Crystal & Space group & System & experiment & Functional & Calculated bandgap [eV] \\
\hline
PbSnO3 & R-3 & on the lattice of CaSnO3 & unstrained PbSnO3 (Fd-3m): band gap = 2.8 eV (powder, UV-vis diffuse reflectance) & AM05 & 1.78 \\
ordered FeCo$_2$Si$_{1.5}$Ge$_{0.5}$ & Pmm2 & +2% uniaxial deformation along [001] & - & PBEsol & 0.00 \\
Hf3TiSe5Te3 & P3m1 & +1.6% uniaxial strain along [1-100] & - & LDA & 0.00 \\
FeCoNi2 & I4/mmm & +2.4% biaxial strain in the (001) plane & - & r²SCAN & 0.00 \\